When AlN (at 1.5 GPa) is calculated with optB88-vdW, the V/N is 10.6 A^3/atom. In the lab, AlN (P63mc) at ambient pressure shows a volume of 10.43 Å³/atom (diffraction). When BN in Fmm2 ((010)-plane biaxial strain: -0.5%) is calculated with GFN1-xTB (tight binding), the energy relative to the unstrained structure is 1.575 meV atom⁻¹ and the mean in-plane stress (negative in compression) is -5.508 GPa.